Simulation summary

Within r²SCAN, Zn7SeTe6 (space group R3m) is found to have an enthalpy of formation of -0.59 eV atom⁻¹.
K2YO6Cl (space group Fm-3m) was studied in PBEsol, where its Hill shear modulus equals 85.85 GPa, its polycrystalline Young's modulus (Hill) equals 210.3 GPa, its second-order elastic constant C11 equals 254.6 GPa, its second-order elastic constant C12 equals 63.95 GPa, its second-order elastic constant C44 equals 80.05 GPa and its Poisson's ratio νH in the Hill approximation equals 0.225.
Within r²SCAN, Mg6 S5 Se1 (space group P-62m) is found to have a mass per unit volume of 2.934 g/cc, a mean nearest-neighbor separation of 2.592 Å, an a-axis length of 6.375 Å, a length of lattice vector c of 6.193 Å, an average distance between Se and its 6 nearest neighbours of 2.682 Å and an average distance between S and its 6 nearest neighbours of 2.619 Å.
Ru1 Si1 Y2 (space group P4/mmm) was studied in revTPSS, where its enthalpy of formation equals -0.48 eV atom⁻¹.
Ge1 Si1 Sn1 (space group Imm2) was studied in PET-OMat-S (machine-learned potential) (remark: doubtful), where its enthalpy of formation equals 0.33 eV atom⁻¹.
Within PBEsol, Al2 Ga1 N4 Sc1 (space group Pmm2) (+3% (001) biaxial strain) is found to have a ΔE vs. the undeformed cell of 11.34 meV per atom and a mean biaxial stress (tension positive) of 5.056 GPa.
B2 Ga1 N1 Sb2 (space group P3m1) was studied in AM05, where its near-Fermi-level density of states (DOS, window half-width ≈ 0.2 eV) equals 0.086 states/eV per atom.
Al1 C1 Mo1 Ta1 (space group P6_3mc) was studied in LDA, where its computed band gap equals 0.00 eV.
Ni3 O8 (space group R-3) was studied in LAK (remark: not the ground state), where its near-Fermi-level density of states (DOS, window half-width ≈ 0.4 eV) equals 0.274 states/eV per atom, its spin polarisation in the vicinity of the Fermi level equals 92.18 % and its maximum atom-resolved spin moment equals 1.339 Bohr magnetons.
Within HSE06, Ge1 Si1 V1 (space group P3_212) is found to have a wavenumber of the lowest-lying optical phonon at the Brillouin zone centre (negative if imaginary) of 135.0 cm⁻¹.
Within PBEsol, Fe1 Zn5 (space group R32) (remark: not the ground state) is found to have a bulk modulus B0 of 104 GPa.
Within PBEsol, C2 V1 Zr1 (space group P6_3/mmc) is found to have a cell volume per atom of 10.6 Å^3/atom.
Lu3 Mg1 N1 (space group Pm-3m) was studied in WC (remark: doubtful: it includes the strain energy of another functional's geometry), where its enthalpy of formation equals -0.84 eV atom⁻¹.
Br1 C1 Cu1 O1 (space group Pmn2_1) was studied in r²SCAN+D3(BJ), where its cell volume per atom equals 19.5 Å^3/atom.
Within r²SCAN, Ba2 Hf1 Se4 (space group I4/mmm) (+0.5% (001) biaxial strain) is found to have a cell volume per atom of 31.5 Å^3/atom.
In2 N4 Sc1 Y1 (space group C2/m) (+1.2% (001) biaxial strain) was studied in r²SCAN, where its wavenumber of the lowest-lying optical phonon at the Brillouin zone centre (negative if imaginary) equals 109.0 cm⁻¹, its average high-frequency dielectric constant equals 8.142 and its mean long-wavelength refractive index equals 2.853.
B2PAs (space group P-4m2) (at 8 GPa) was studied in PBEsol, where its cell volume per atom equals 12.0 Å^3/atom.
Within optB86b-vdW, B6 Hf1 Sc2 (space group P6/mmm) is found to have an enthalpy of formation of -0.96 eV atom⁻¹.
Within r²SCAN, Mn1 Si2 (space group P4/mmm) is found to have a net spin moment of 0.26 μB/atom.
Within r²SCAN+D3(BJ), C1 Se2 (space group C2/c) is found to have a wavenumber of the lowest-lying optical phonon at the Brillouin zone centre (negative if imaginary) of 38.40 cm⁻¹.
In2 S1 Se1 Te1 (space group Cm) was studied in LDA, where its cell volume per atom equals 29.0 Å^3/atom.
Within PBEsol, Al4 Ga1 N5 (space group I-4) (external pressure of 2.5 GPa) (remark: without LO-TO splitting) is found to have an ω_max(Γ) of 733 cm⁻¹.
Within MACE-MPA-0 (machine-learned potential), C1 N2 Nb2 Ti1 (space group I4/mmm) is found to have a cell volume per atom of 10.7 Å^3/atom.
HgSe (space group Pnma) (-1.5% biaxial strain in the (100) plane) was studied in HSE06+D3(BJ), where its cell volume per atom equals 26.1 Å^3/atom. In the lab, unstrained HgSe (F-43m) shows a volume of 28.07 Å³/atom (diffraction).